Simulation summary

When orthorhombic BaCaMo₄O₈ (space group Amm2) is calculated with DFT (PBEsol), the volume is 12 Å^3/atom.
We ran DFT (r2SCAN) on tetragonal LiAgB₂S₄ (space group I-4) and found that its volume is 16 Å^3/atom.
When orthorhombic In₂GaAl₂Sb₅ (space group Imm2) is calculated with DFT (r2SCAN), the volume is 32 Å^3/atom.
We ran HISS on orthorhombic MgTiZnGa (space group Pmmm) and found that its volume is 16 Å^3/atom.
We ran DFT (r2SCAN) on ZnSe ([110] axis strained uniaxially by +2.25%) and found that its volume is 23 Å^3/atom. Measurements on unstrained ZnSe (F-43m) find a volume of 22.55 Å³/atom (diffraction).
We ran DFT (PBEsol) on antiperovskite Y₃TlC and found that its volume is 23 Å^3/atom.
We ran optB88-vdW on tetragonal TiCuAl₃ (space group I4mm) and found that its volume is 15 Å^3/atom.
When LaAg2Zn2 (space group Fmmm) is calculated with PET-OMAD-S (machine-learned potential), the volume is 20 Å^3/atom.